Computed values

We ran r²SCAN on AlGa2N3 (space group P3m1) (+1% (0001) biaxial strain) and found that its calculated band gap is 2.7 eV. In experiments on AlGa2N3 (alloy, P63mc), the band gap is 4.09 eV (film, photoluminescence peak).